At the GFN1-xTB (tight binding) level, MnP-type NiSi [Pnma] (+2% biaxial strain in the (001) plane, other dimensions held) (remark: doubtful: it relaxed to a cell whose proportions differ from the given one's by over 8%) shows a strain energy per atom of 7.312 meV atom⁻¹ and an average in-plane stress (tensile positive) of 3.882 GPa. According to PBEsol, Ba3SeTe2 [P3m1] (P3m1 order with 31% unlike pairs) has a formation energy of -1.8 eV atom⁻¹. At the LDA level, Mg2SnSiN4 [I-4] (uniaxially strained by +1.5% along [100], zero transverse strain) shows a lowest zone-centre optic mode frequency (negative when imaginary) of 229.8 cm-1. At the MACE-MPA-0 (machine-learned potential) level, Ta2Mo2Co11Ni [Amm2] (-1.5% biaxial strain in the (001) plane) shows an average volume per atom of 12 Å3/atom. According to PBE+D3(BJ), ordered MoS0.5Se1.5 [P-6m2] (-1.5% biaxial strain parallel to (0001)) has an average volume per atom of 19 Å3/atom. According to PBEsol, Ga3AlN4 [P3m1] has a theoretical VBM–CBM gap of 2.6 eV. Experiment gives Ga3AlN4 (alloy, P63mc) a band gap of 3.95 eV (film, 106 nm, 300 K, spectroscopic ellipsometry). At the r²SCAN+rVV10 level, Co2NiAl4 [Cm] (remark: doubtful: it includes the strain energy of another functional's geometry) shows a formation energy of -0.4 eV atom⁻¹. At the PBEsol level, Si3As3N [P6_3/m] (+3% biaxial strain parallel to (0001)) (remark: doubtful: the gap is so narrow that the bands may be crossed or inverted) shows a theoretical VBM–CBM gap of 0.1 eV.